Calculated properties

Ca16Sn15PO48 (space group P-1) was studied in r²SCANh, where its crystallographic density Dx equals 5.50 g/cc and its decomposition energy (negative if stable) equals 68 meV/atom. CaW₂O₆ (space group Pnma, No. 62) was studied in HSE, where its enthalpy of formation equals -2.31 eV per atom. The (202̄1) face of LaRhIn (space group P6̄2m, No. 189) was studied in r²SCAN, where its surface formation energy equals 1.01 J/m^2. The (21-31) surface of Mg2IrCu3 (space group R-3m) was studied in GGA-PBEsol, where its work function Φ equals 4.06 eV. LaFeNi8Ge4 (space group Fmm2) was studied in r²SCAN, where its enthalpy of formation equals -0.35 eV per atom. Cs₆OCl₄ (space group R3̄c, No. 167) was studied in HSE, where its theoretical direct gap Eg^dir equals 3.25 eV. argyrodite Cu₇PS₆ (space group P2₁3, No. 198) was studied in r²SCAN (remark: no self-trapped carrier was found), where its self-trapping energy of the hole polaron equals 0.00 eV. Within r²SCAN, YAu₄Si₂ (space group Cmmm, No. 65) is found to have an average volume per atom of 18.2 A^3/atom. Within r²SCAN+U, Ni₄Ta₂O₉ (space group P3̄c1, No. 165) is found to have an average volume per atom of 10.6 A^3/atom. The (201) face of BaCu₃Sb₂ (space group C2/m, No. 12) was studied in r²SCAN, where its surface formation energy equals 0.57 J/m^2. Within the study of a defect (r²SCAN+rVV10, against HSE06's band edges), a H interstitial in AuOCl (space group R3̄, No. 148) is found to have a ΔEf of the defect at midgap under optimal growth conditions for its formation of 0.39 eV. The (112) face of Hf₂Cu₂In (space group P4₂/mnm, No. 136) was studied in r²SCAN, where its work function Φ equals 4.05 eV. Within TASK, MgZnSi₂P₄ (space group I4̄, No. 82) is found to have a theoretical Eg^dir − Eg (TASK) of 0.00 eV. PbTi(BO₃)₂ (space group R3̄, No. 148) was studied in r²SCAN, where its crystallographic density Dx equals 5.42 g/cc, its decomposition energy (negative if stable) equals 5 meV/atom and its cohesive energy of the solid equals 6.25 eV per atom. Within r²SCAN+rVV10, the (100) face of TiN is found to have a surface formation energy of 1.82 J/m^2. Within r²SCAN, PrIrGe (space group Pnma, No. 62) is found to have an average volume per atom of 20.2 A^3/atom. Within r²SCAN, KGeSb (space group P6₃mc, No. 186) is found to have a magnetization M of 0.00 Bohr magnetons per atom. Within r²SCAN, CaGaGe (space group P6₃/mmc, No. 194) is found to have a bulk elastic modulus of 54 GPa. Within r²SCANh, Ga₂GeTe (space group I4̄2d, No. 122) is found to have a theoretical band-gap energy of 1.18 eV. Within r²SCANh, Ca₃SnTe₄ (space group P4/mmm, No. 123) is found to have a magnetization M of 0.00 Bohr magnetons per atom. Within r²SCAN+rVV10, In₂BiP (space group I4̄2d, No. 122) is found to have a crystallographic density Dx of 6.29 g/cc, a cohesive energy of the solid of 3.01 eV per atom and an electronic DOS g(EF) of 0.00 per eV per atom. Within r²SCAN, Ag₂TiTeO₆ (space group R3, No. 146) is found to have an enthalpy of formation of -1.48 eV per atom. Sc₃GeS₂ (space group Immm, No. 71) was studied in r²SCAN, where its enthalpy of formation equals -1.76 eV per atom. Within HSE, ZnInON (space group Pca2₁, No. 29) is found to have a theoretical direct gap Eg^dir of 1.37 eV and a theoretical Eg (with SOC) of 1.36 eV. Within r²SCAN+rVV10, β-Sn (spin polarization neglected) is found to have a theoretical band-gap energy of 0.00 eV. When Sn (I41/amd) is measured, the band gap is 0 eV (a metal, no gap). Mo9O26 (space group P2/c) was studied in r²SCAN, where its enthalpy of formation equals -2.09 eV per atom. Experiment gives Mo9O26 (phase not stated) a formation enthalpy of -6585.8 kJ/mol (298 K). Within r²SCAN, the (100) face of HfTa₅C₄ (space group C2/m, No. 12) (slab: large) is found to have a F adsorption energy (r2SCAN) of -2.50 eV. Within r²SCAN, alpha-Zn₃P₂ (space group P4₂/nmc, No. 137) (spin polarization neglected) is found to have a crystallographic density Dx of 4.69 g/cc and a cohesive energy of the solid of 2.51 eV per atom. In experiments on Zn3P2 (tetragonal, P42/nmc), the density is 4.55 g/cm³ (286 K). Zn₇BeFe₄(PO₄)₈ (space group P1, No. 1) was studied in r²SCAN+U, where its bulk elastic modulus equals 118 GPa. The (110) face of GaP was studied in band alignment (HSE06, as a correction to r²SCAN+rVV10), where its energy difference EC − E(H⁺/H₂) at pH 7 (HSE06, vacuum scale) equals 0.52 eV, its E(O₂/H₂O) − EV (HSE06, pH 7) equals 0.47 eV and its HSE06 limiting driving force for water splitting at pH 7 on the most stable surface equals 0.47 eV. Na₂Te₂ (space group P6₃/mmc, No. 194) was studied in r²SCAN+rVV10, where its enthalpy of formation equals -0.83 eV per atom. Experimentally, NaTe (phase not stated) has a formation enthalpy of -173.3 kJ/mol. Within r²SCAN, Sm₃InS₆ (space group Pnnm, No. 58) is found to have a modulus of rigidity (G) of 41 GPa and a Young's modulus of 105 GPa.